| compound | symmetry | system | experimental value | functional | remark | result |
|---|---|---|---|---|---|---|
| TaCrAlC | P-6m2, hexagonal | - | - | PET-OMat-S (machine-learned potential) | - | ΔHf -0.3 eV/atom |
| SnCd3SSe3 | Fmm2 | - | - | HSE06 hybrid DFT | - | electronic DOS in a window of about ±0.4 eV centered on the Fermi energy 0.096 states/eV per atom |
| Ag2HgSiS4 | Pmn21, orthorhombic | Sb substitutional on Hg, 1 in 4 | - | DFT (PBEsol) | - | substitutional energy 1.1 eV |
| PbSn2Te3 (010) | Immm, orthorhombic | 15.9 Å film | - | rev-vdW-DF2 | - | ionisation energy 4.4 eV |
| Mg2ZrRh | I4/mmm | (100) surface, 6.4 Å film | - | HSE06 hybrid DFT | - | workfunction 3.7 eV |
| ThSi2-type yttrium disilicide | - | La substitutional on Y, 1 in 10 | - | DFT (PBEsol) | - | electronic DOS in a window of about ±0.4 eV centered on the Fermi energy 0.446 states/eV per atom |
| NbVO5 | Pnma | Ta substituting for V, 1 in 4 | - | r2SCAN meta-GGA | - | substitutional energy -1.2 eV |
| ordered MgSe0.5Te0.5 (110) | I-42d, tetragonal | 13.1 Å film | - | MS-B86bl | - | ionisation energy 6.0 eV |
| Sr3TaAl2O9 | P-3m1 | Si substituting for Al, 1 in 6 | - | r2SCAN meta-GGA | - | length of lattice vector a 5.435 Å; unit-cell edge length c 6.688 Å; average bond length at the dopant site (6 nearest neighbors) 1.816 Å; relative change in volume per atom -1.202 % |
| B2 TiRu | Pm-3m | Y substituting for Ru, 1 in 16 | - | HSE06 hybrid DFT | - | substitutional energy 5.7 eV |
| HfSn2S3Se3 | R3 | sheet, 1 layer | - | r2SCAN+D3(BJ)-ATM | doubtful | ionisation energy 6.4 eV |
| SrLa5Au6 | Cmmm, orthorhombic | - | - | SG4 | doubtful: it includes the strain energy of another functional's geometry | ΔHf -0.7 eV/atom |
| IrRhNiAl3 | P3m1, trigonal | Hg substitutional on Al (next to 3 Ir, 2 Ni and 3 Rh), 1 in 18 | - | HSE06 hybrid DFT | doubtful | substitutional energy 3.1 eV |
| Ca4PtAu (101) | P4/mmm, tetragonal | 12.1 Å film | - | mBEEF | - | workfunction 2.8 eV |
| ZnP2 (zinc diphosphide) | Pna21, orthorhombic | - | ZnP2 (P21/c): hole mass 4.27 m_e (along a, exciton reflectivity and transmission spectra) | WC | doubtful | hole eff. mass (directional harmonic avg.) 0.400 mₑ |
| Rb2NaMnO4 | P21/m | Re substituting for Mn, 1 in 4 | - | DFT (PBEsol) | - | total spin moment ms of the cell 6 Bohr magnetons; maximum spin magnetic moment on a single atom 1.447 Bohr magnetons |
| Sc2HfIn3 | P4/mmm | neutral Hf-on-In antisite (next to 4 Hf, 4 In and 4 Sc), 24-atom cell, from the pure elements | - | r2SCAN+SOC | doubtful: it includes the strain energy of another functional's geometry | formation energy E_f 0.9 eV |
| Sc3Hf3MnSe2 | P-62m | - | - | PBEsol+DMFT | - | largest screened d-shell local moment in the paramagnetic phase 0.472 Bohr magnetons; largest instantaneous d-shell magnetic moment 1.953 Bohr magnetons; m*/m_band 1.131 |
| In2AlSb3 (010) | Cm, monoclinic | 11.5 Å film | - | r2SCAN meta-GGA | doubtful: it includes the strain energy of another functional's geometry | surface energy per unit area 0.3 J/m² |
| Sn4Ge6SiC | Cm | - | - | r2SCAN meta-GGA | - | electronic DOS in a window of about ±0.4 eV centered on the Fermi energy 0.103 states/eV per atom; GH 43.59 GPa; Young's modulus E in the Hill approximation 107.3 GPa; enthalpy of mixing ΔH_mix from the Imm2 end members Sn2Ge3C and Sn2Ge3Si 9.769 meV atom⁻¹; Voigt-Reuss-Hill Poisson ratio ν_VRH 0.231; aggregate compressional wave velocity VP 4.769 km/s |
| Sc4Cu2ZnAl | R-3m, rhombohedral | neutral Zn vacancy, 32-atom cell | - | N12 | - | electronic DOS in a window of about ±0.4 eV centered on the Fermi energy 0.938 states/eV per atom |
| ordered Hg0.5Zn0.5S | Pmc21, orthorhombic | - | - | DFT (PBEsol) | - | lowest zone-center optical phonon frequency (negative if imaginary) 26.60 cm-1 |
| MgZnSSe (10-10) | P63mc, hexagonal | 10.4 Å film | - | N12-SX | - | calculated direct band gap 2.962 eV |
| MgHfPtZn | F-43m | (110) surface, 4.5 Å film | - | r2SCAN meta-GGA | - | electronic DOS in a window of about ±0.2 eV centered on the Fermi energy 0.675 states/eV per atom |